Computed values

NaScAg2Cl6 (space group No. 146), under biaxial strain of -0.75% in the (0001) plane; DFT-LDA; volume: 22 Å³/atom
CaRh3InGe (space group P-6m2); PET-OMAD-S (machine-learned potential); volume: 18 Å³/atom
epsilon-Mn4N, under 3 GPa; DFT (PBEsol); volume: 10 Å³/atom [experiment: Mn4N (Pm-3m) at ambient pressure: volume 11.57 Å³/atom (diffraction)]
SnGe5Pb2 (space group Cmm2); DFT-LDA; volume: 27 Å³/atom
V2CGe (space group R3m); r2SCAN meta-GGA; volume: 12 Å³/atom
Hf2Nb2CN3 (space group No. 164); OFR2; volume: 11 Å³/atom
Ga2AlN2P (space group No. 156), under biaxial strain of -2% in the (11-20) plane; r2SCAN meta-GGA; volume: 13 Å³/atom
LaTi2Si4 (space group No. 139); PET-OMat-S (machine-learned potential); volume: 17 Å³/atom